Simulation summary

- bcc niobium: SevenNet-0 (machine-learned potential) atomic volume 18.3 Å^3/atom [lab value: volume = 18.56 Å³/atom (diffraction)]
- Co2CuAl (P4/mmm): PBE theoretical density 7.513 g/cm³, average nearest-neighbor distance 2.463 angstrom, unit cell dimension a 2.864 angstrom, c lattice constant 5.617 angstrom, mean Co-site bond distance (CN = 12) 2.588 angstrom
- AlGaN2 (P3m1, #156): HSEsol calculated lowest direct bandgap 3.988 eV
- CdHgZnSe3 (Imm2, #44): HSE06 calculated band-gap energy 1.18 eV
- SrCaF4 (R-3m, #166): PET-MAD-S 1.6 (machine-learned potential) atomic volume 14.9 Å^3/atom
- HfTiNbN3 (P-3m1): PET-OMAD-S (machine-learned potential) ΔEf -1.68 eV/atom
- CdZnSSe (P3m1, #156): Stillinger-Weber (force field) compression modulus 68 GPa
- GeSiN2O (Cc, #9): PBE (remark: doubtful: it includes the strain energy of another functional's geometry) ΔEf -1.06 eV/atom
- TiSi3O8 (P-4m2, #115), +2% axial strain along [001] at fixed cross-section: PBEsol E_strain 3.495 meV per atom, uniaxial tensile stress (negative in compression) 3.265 GPa
- spinel tricobalt tetrasulfide, under biaxial strain of +0.5% in the (001) plane: MACE-MPA-0 (machine-learned potential) E_strain 0.488 meV per atom, avg. in-plane stress (+ = tension) 1.083 GPa
- BeO (P42/mnm), +2% biaxial strain in the (001) plane: PBE static dielectric constant ε0 7.5 [lab value: unstrained BeO (P63mc): static permittivity = 6.8 (ceramic, at 1 MHz)]
- h-BN (P63/mmc): GFN1-xTB (tight binding) compression modulus 127 GPa [lab value: bulk modulus = 36 GPa (h-BN)]